Crystal & Symmetry & System & Functional & Result & expt. \\
\hline
MnFe5 & P2/m & - & DFT-PBEsol & a 2.401 angstrom; b-axis length 3.943 angstrom; lattice parameter c 6.831 angstrom; crystallographic density D$_x$ 8.582 g/cm^3; average nearest-neighbor distance ⟨d$_{NN}$⟩ 2.398 angstrom; β (conventional cell) 90.03 ° & - \\
W$_4$Mo$_3$ & Fmm2 & +2% uniaxial strain along [010], other dimensions held & EAM (force field) & strain energy 9.201 meV per atom; σ (uniaxial, tension positive) 9.149 GPa & - \\
rock-salt GeSe & Fm-3m & at 1 GPa & PET-OMat-S (machine-learned potential) & average volume per atom 22.3 A^3/atom & GeSe (Pnma) at ambient pressure: volume = 22.91 Å³/atom (diffraction) \\
Ta$_3$Nb$_4$C$_7$ & C2/m & - & MACE-MPA-0 (machine-learned potential) & bulk modulus K 353 GPa & - \\